Simulation summary

Crystal; Space group; System; observed; Functional; Remark; Result
Al3CeNi2; P6/mmm; -; -; r2SCANh; -; atomic volume 16.4 Å³ per atom
Cs2CO3 (cesium carbonate); P21/c; -; -; vdW-DF-cx; it relaxed far from the starting structure; "lattice parameter a 6.051 Å; b-axis lattice constant 10.053 Å; unit cell dimension c 8.206 Å; beta 97.78 degrees"
hexagonal GePd2; -; -; -; r2SCANh; -; atomic volume 14.9 Å³ per atom
Cs2PdSe8; I41/acd; -; -; PBE0; -; atomic volume 35.4 Å³ per atom
CaO5Te2; P21/c; -; -; HSEsol; -; electronic dielectric constant 3.42
zvyagintsevite (PbPd3); -; -; formation enthalpy -118 kJ/mol (give or take 0.032, by direct synthesis calorimetry); PBE0; -; E_form -0.48 eV/atom
B3KO9Zn4; P2/c; -; -; DFT-PBEsol; -; E_form -1.98 eV/atom
spinel CuRh2S4; Fd-3m; -; -; PBE+D3; -; E_form -0.49 eV/atom
AlC3Ta4 MAX phase; -; -; -; HSE06, corrected for spin-orbit coupling; -; E_form -0.70 eV/atom
Ba2BiFeS5; Pnma; -; volume 26.52 Å³/atom (293 K, diffraction); HSE06+D3; -; atomic volume 25.3 Å³ per atom
KNb3O8 (potassium triniobate); Cmcm; -; -; rev-vdW-DF2; -; E_form -2.77 eV/atom
olivine cadmium orthogermanate; -; on the r2SCAN structure; band gap 3.15 eV (powder, photoelectrolysis spectra); G0W0 from PBE; -; calculated band gap 2.92 eV
SiS2-type beryllium chloride; -; -; volume 22.58 Å³/atom (diffraction); rVV10; -; atomic volume 21.6 Å³ per atom
layered LiO2V; -; -; -; vdW-DF2; -; "longitudinal velocity of sound 7.22 km s⁻¹; transverse sound velocity v_t 4.12 km s⁻¹; characteristic Debye temperature Θ 637 K"
rocksalt rubidium chloride; -; -; volume 35.63 Å³/atom (diffraction); revPBE; -; atomic volume 40.7 Å³ per atom
Mn3Al2Si3O12; Ia-3d; -; bulk modulus 178.8 GPa (spessartite, garnet, single crystal, 298 K, adiabatic, 95 mol% spessartite); PBE+D3; D3 may have made this false; bulk modulus K 166 GPa
cubic strontium titanate; Pm-3m; -; volume 11.85 Å³/atom (diffraction); AM05; -; atomic volume 11.8 Å³ per atom
WB4 (tungsten tetraboride); P63/mmc; -; -; LAK; -; E_form -0.20 eV/atom
zinc-blende GaSb; F-43m; on the r2SCAN+rVV10 structure; band gap 0.72 eV (cubic, 300 K); CAM-B3LYP; -; calculated band gap 2.85 eV
CeTe3 (cerium tritelluride); Cmcm; -; CeTe3 (Ama2): volume 31.13 Å³/atom (diffraction); DFT-r2SCAN; -; atomic volume 32.5 Å³ per atom
monoclinic bismuth oxide; -; -; Debye temperature 316 K (α); HSE06+D3; -; characteristic Debye temperature Θ 253 K
Eu2Ge2OS6Zn; P-421m; -; -; LAK; -; atomic volume 23.2 Å³ per atom
chalcopyrite silver gallium selenide; -; -; bulk modulus 59.8 GPa (chalcopyrite); revPBE; -; bulk modulus K 45 GPa
SnNb2O6; C2/c; -; volume 12.87 Å³/atom (diffraction); BLYP; -; atomic volume 14.0 Å³ per atom